DFT results

Q: What does VASP (PBEsol, Makov-Payne) give for 3-fold V_O beside both dopants in (Sc, Y) co-doped HfO₂ (4 nm) on SiO₂ (3.35 nm)?
A: The binding energy is 1.62 eV, the memory window (MW) is 3.00 V, the log₁₀(t_ret/s) is 5.65 and the log₁₀(t_erase/s) is -3.16.

As measured, MgAuGa (P-62m) has a volume of 17.62 Å³/atom (296 K, diffraction).
Q: What does r2SCAN give for MgAuGa (P6̄2m, no. 189)?
A: The atomic volume is 17.7 Å³/atom.

Q: What does HSE06 give for K2PdP2 (I41/amd)?
A: The calculated minimum direct band gap is 1.36 eV.

Q: What does r2SCAN give for Re₂Os₂Ir (R3̄m, no. 166)?
A: The crystal density is 21.94 g/cm³, the energy relative to the most stable decomposition products is 60 meV/atom, the E_coh is 7.81 eV atom⁻¹ and the density of states at the Fermi level is 0.55 per eV per atom.

Q: What does r2SCAN give for perovskite CdSnO₃?
A: The magnetic moment per atom is 0.00 μB per atom.

Q: What does r2SCAN+rVV10 give for CuAlSiSe₄ (I4̄, no. 82)?
A: The calculated electronic band gap is 2.33 eV.

Q: What does PBE give for the (0001) surface of CsTi3S6 (P-31m)?
A: The E_vac − E_F is 1.90 eV.

Q: What does learned potential, on a structure that it relaxed and DFT didn't give for L21 Cu₂MnIn (210)?
A: The MLIP adsorption energy of H (MLIP-relaxed structure, no DFT relaxation) is -0.35 eV, the adsorption energy of CH₃ predicted by a machine-learned interatomic potential on its own optimized structure, with no DFT optimization is 0.53 eV and the MLIP adsorption energy of H relative to that of CH₃ (MLIP-relaxed structure, no DFT relaxation) is -0.88 eV.

Experiment gives BiOBr (P4/nmm) a volume of 20.64 Å³/atom (diffraction).
Task: estimate the r2SCAN+rVV10 result for tetragonal BiOBr.
Answer: atomic volume 20.9 Å³/atom

Task: estimate the r2SCAN+rVV10 result for monoclinic InGaO3 (C2/m).
Answer: crystal density 6.32 g/cm³, energy relative to the most stable decomposition products 10 meV/atom and E_coh 4.87 eV atom⁻¹

Task: estimate the r2SCAN result for ScNi₃ (Pm3̄m, no. 221).
Answer: E_form -0.36 eV atom⁻¹

Task: estimate the DFT code (PBEsol) result for HfO2: polar orthorhombic HfO2 with 2 O, 1 Zr and 2 H added, and 1 Hf removed, in charge state +2, structure e2c717.
Answer: total energy change from the initial state -1.16 eV

Task: estimate the r2SCAN result for YNbSi (P4/nmm).
Answer: calculated electronic band gap 0.00 eV

Q: What does r2SCAN give for NdPt (010) (Cmcm, no. 63)?
A: The specific surface energy is 0.98 J/m2.

Task: estimate the PBE result for LaRh (101̄0) (P6₃/mmc, no. 194).
Answer: E_vac − E_F 2.32 eV

Task: estimate the r2SCAN result for EuCuSeF (P4/nmm, no. 129).
Answer: crystal density 7.35 g/cm³, energy relative to the most stable decomposition products 38 meV/atom and E_coh 4.57 eV atom⁻¹

Q: What does PBE give for the −0.5%-strained H₃CO–Si(O)(O)–Si–Cl dimer configuration?
A: The E_strain + E_steric is 0.75 eV per dimer and the E_ion is 4.49 eV.

Q: What does r2SCAN+rVV10 give for CsSbO₃ (0001) (R3̄, no. 148) (atoms: as cut)?
A: The ionisation potential from a semi-local functional is 4.04 eV and the electron affinity (semilocal DFT) is 0.93 eV.

Q: What does r2SCAN+rVV10 give for the (20-1) surface of TlPb2F7 (C2/m)?
A: The ionisation energy is 7.04 eV.

Task: estimate the r2SCAN result for LaRuGe₃ (I4mm, no. 107).
Answer: crystal density 7.63 g/cm³, energy relative to the most stable decomposition products -41 meV/atom, E_coh 5.03 eV atom⁻¹ and density of states at the Fermi level 0.39 per eV per atom

Task: estimate the r2SCAN+rVV10 result for TlCdAsS3 (C2/m).
Answer: magnetic moment per atom 0.00 μB per atom

Q: What does PBE give for Cu3Au-type TiIr₃?
A: The magnetic moment per atom is 0.00 μB per atom.

Task: estimate the r2SCAN+rVV10 result for Cu3TaTeSe2S (Cm).
Answer: atomic volume 22.5 Å³/atom

Task: estimate the VASP (PBE+U) result for As-doped Al₉Ga₂₇N₃₆.
Answer: energy of the defect level above the VB edge 0.3733 eV, classical barrier for hole capture 0.0105 eV, peak temperature in the DLTS spectrum 179 K and radiative capture coefficient C_n 6.65 10⁻¹³ cm³/s